Computed values

crystal  space group  case  method  remark  result  experimental value
NbMo3S4Se4  Pm  -  PBE+D3(BJ)  -  volumetric mass density 6.093 g/cc; ⟨d_NN⟩ 2.449 Å; lattice parameter a 5.636 Å; length of lattice vector b 3.253 Å; lattice constant c 12.26 Å; conventional unit cell angle β 90.03 deg  -
HgGeNP  P-6m2  -  rev-vdW-DF2  -  volumetric mass density 6.874 g/cc; ⟨d_NN⟩ 2.332 Å; lattice parameter a 4.039 Å; lattice constant c 5.441 Å; mean bond length between the Ge site and its 3 nearest neighbours 2.332 Å  -
VSbO2Se2  Cmmm  -  PBEsol  -  volumetric mass density 5.892 g/cc; ⟨d_NN⟩ 2.126 Å; lattice parameter a 6.457 Å; length of lattice vector b 9.137 Å; lattice constant c 3.465 Å; mean bond length between the Sb site and its 4 nearest neighbours 2.208 Å  -
ordered SnS0.5Se0.5  R-3m  -  PBE  -  volumetric mass density 5.480 g/cc; ⟨d_NN⟩ 2.958 Å; lattice parameter a 4.212 Å; lattice constant c 20.62 Å; mean bond length between the Sn site and its 6 nearest neighbours 2.978 Å  -
Al6S7  P21/m  -  PBEsol  -  volumetric mass density 2.771 g/cc; ⟨d_NN⟩ 2.393 Å; lattice parameter a 8.325 Å; length of lattice vector b 3.554 Å; lattice constant c 15.92 Å; conventional unit cell angle β 100.7 deg  -
Sn7C  P-43m  (001) plane strained biaxially by -3%  PBE  -  volumetric mass density 5.801 g/cc; ⟨d_NN⟩ 2.512 Å; shortest center-to-vertex distance in the C coordination polyhedron 2.306 Å; maximum distance from C to its first-shell neighbors 2.306 Å; ε_zz (z normal to the (001) plane) 4.067 %  -
Cd2MgBaO4  P4/mmm  -  PBEsol  -  volumetric mass density 6.134 g/cc; ⟨d_NN⟩ 2.287 Å; lattice parameter a 4.289 Å; lattice constant c 6.628 Å; mean bond length between the Mg site and its 8 nearest neighbours 2.594 Å  -
ordered InP0.5As0.5  P3m1  ordering with P3m1 symmetry, 12% of pairs unlike  PBEsol  -  volumetric mass density 5.198 g/cc; ⟨d_NN⟩ 2.581 Å; lattice parameter a 4.222 Å; lattice constant c 27.77 Å  -
BiFeO3  R3c  -  PBEsol  not the ground state  volumetric mass density 9.043 g/cc; ⟨d_NN⟩ 2.027 Å; lattice parameter a 5.453 Å; lattice constant c 13.39 Å; closest interatomic contact involving bismuth 2.365 Å  density = 8.37 g/cm³, a = 5.571, c = 13.858 Å (rhombohedrally distorted perovskite, single crystal, hexagonal setting, single-crystal diffraction)
RuSrNO2  P4/mmm  -  PBE  -  volumetric mass density 6.260 g/cc; ⟨d_NN⟩ 2.119 Å; lattice parameter a 4.074 Å; lattice constant c 3.751 Å; mean bond length between the Ru site and its 6 nearest neighbours 1.983 Å  -
LiCl  Pm-3m  -  PBE  -  volumetric mass density 2.011 g/cc; ⟨d_NN⟩ 2.833 Å; lattice parameter a 3.271 Å; closest interatomic contact involving lithium 2.833 Å  LiCl (rock salt, Fm-3m): density = 2.068 g/cm³ (295 K, X-ray density)
platinum monogermanide  P2_13  -  PBE  -  volumetric mass density 13.22 g/cc; ⟨d_NN⟩ 2.595 Å; lattice parameter a 5.123 Å; mean bond length between the Pt site and its 13 nearest neighbours 2.994 Å  -
cubic elpasolite CrKRb2F6  -  -  PBE  -  volumetric mass density 3.462 g/cc; ⟨d_NN⟩ 2.247 Å; lattice parameter a 8.969 Å; mean bond length between the K site and its 6 nearest neighbours 2.548 Å  a = 8.817 Å (diffraction)
SnAl2Mg3O8  Cm  -  r2SCAN  -  volumetric mass density 4.168 g/cc; ⟨d_NN⟩ 1.919 Å; lattice parameter a 16.79 Å; length of lattice vector b 3.218 Å; lattice constant c 5.545 Å; conventional unit cell angle β 96.56 deg  -
Be3Cd4SeTe6  R3m  -  PBE  -  volumetric mass density 5.334 g/cc; ⟨d_NN⟩ 2.585 Å; lattice parameter a 4.332 Å; lattice constant c 75.92 Å; mean bond length between the Be site and its 4 nearest neighbours 2.561 Å  -
Hg3Zn3Se2Te4  P3m1  -  PBEsol  -  volumetric mass density 6.945 g/cc; ⟨d_NN⟩ 2.623 Å; lattice parameter a 4.342 Å; lattice constant c 21.47 Å; mean bond length between the Zn site and its 4 nearest neighbours 2.594 Å  -
MoZr2HfN4  C2/m  -  r2SCAN  -  volumetric mass density 9.278 g/cc; ⟨d_NN⟩ 2.210 Å; lattice parameter a 10.43 Å; length of lattice vector b 3.175 Å; lattice constant c 5.663 Å; conventional unit cell angle β 101.7 deg  -
Hg2LaMg  Fm-3m  uniaxial strain ε = +1% along [110]  PBE  -  volumetric mass density 9.054 g/cc; ⟨d_NN⟩ 3.210 Å; shortest center-to-vertex distance in the La coordination polyhedron 3.223 Å; maximum distance from La to its first-shell neighbors 3.232 Å; mean lateral strain ε_lat -0.331 %  -
Sn2CdO3  P4/nmm  -  rev-vdW-DF2  -  volumetric mass density 5.764 g/cc; ⟨d_NN⟩ 2.246 Å; lattice parameter a 4.009 Å; lattice constant c 14.26 Å; mean bond length between the Cd site and its 4 nearest neighbours 2.185 Å  -
Al10CoTi5  P4mm  -  r2SCAN  -  volumetric mass density 3.877 g/cc; ⟨d_NN⟩ 2.713 Å; lattice parameter a 3.886 Å; lattice constant c 16.11 Å; mean bond length between the Co site and its 12 nearest neighbours 2.693 Å  -
gold monosulfide  F-43m  -  PBEsol  -  volumetric mass density 8.834 g/cc; ⟨d_NN⟩ 2.409 Å; lattice parameter a 5.563 Å; closest interatomic contact involving gold 2.409 Å  -
AlLa5O9  P3m1  -  PBEsol  -  volumetric mass density 6.441 g/cc; ⟨d_NN⟩ 2.297 Å; lattice parameter a 3.830 Å; lattice constant c 17.56 Å; mean bond length between the Al site and its 4 nearest neighbours 2.115 Å  -
VSi  Cmmm  -  r2SCAN  -  volumetric mass density 5.155 g/cc; ⟨d_NN⟩ 2.471 Å; lattice parameter a 3.267 Å; length of lattice vector b 4.203 Å; lattice constant c 3.709 Å; mean bond length between the V site and its 4 nearest neighbours 2.471 Å  -
ordered BeZn0.5Cd1.5O3  P1  -  PBEsol  -  volumetric mass density 6.163 g/cc; ⟨d_NN⟩ 1.811 Å; lattice parameter a 5.561 Å; length of lattice vector b 5.584 Å; lattice constant c 5.601 Å; mean distance between the O site and its first-shell neighbors 1.960 Å  -
MoHfCN  R3m  -  PBE  -  volumetric mass density 11.15 g/cc; ⟨d_NN⟩ 2.200 Å; lattice parameter a 3.163 Å; lattice constant c 15.49 Å; mean bond length between the Hf site and its 6 nearest neighbours 2.244 Å  -
CuKF2  P4/mmm  -  PBE  -  volumetric mass density 3.707 g/cc; ⟨d_NN⟩ 2.477 Å; lattice parameter a 3.566 Å; lattice constant c 4.954 Å; mean bond length between the K site and its 2 nearest neighbours 2.477 Å  -
Sc2BiLaO6  I-42m  -  PBE  -  volumetric mass density 6.637 g/cc; ⟨d_NN⟩ 2.158 Å; lattice parameter a 5.721 Å; lattice constant c 8.161 Å; mean bond length between the Sc site and its 6 nearest neighbours 2.088 Å  -
Y3GaN4  Pm  -  PBEsol  -  volumetric mass density 5.219 g/cc; ⟨d_NN⟩ 2.117 Å; lattice parameter a 5.006 Å; length of lattice vector b 3.757 Å; lattice constant c 6.640 Å; conventional unit cell angle β 90.02 deg  -
InGaP2  P3m1  -  PBEsol  -  volumetric mass density 4.517 g/cc; ⟨d_NN⟩ 2.405 Å; lattice parameter a 3.985 Å; lattice constant c 6.591 Å; mean bond length between the P site and its 4 nearest neighbours 2.452 Å  -
ordered Si0.5Ge0.5ZrO4  P-4m2  -  PBEsol  -  volumetric mass density 5.539 g/cc; ⟨d_NN⟩ 1.920 Å; lattice parameter a 3.381 Å; lattice constant c 10.79 Å; mean bond length between the Si site and its 4 nearest neighbours 1.852 Å  -
CdPb3Te4  R-3m  -  PBEsol  -  volumetric mass density 8.148 g/cc; ⟨d_NN⟩ 3.142 Å; lattice parameter a 4.483 Å; lattice constant c 43.72 Å; mean bond length between the Te site and its 6 nearest neighbours 3.167 Å  -
MnRb3F6  I4/mmm  -  PBEsol  -  volumetric mass density 3.781 g/cc; ⟨d_NN⟩ 2.181 Å; lattice parameter a 6.174 Å; lattice constant c 9.801 Å; mean bond length between the Mn site and its 6 nearest neighbours 1.966 Å  -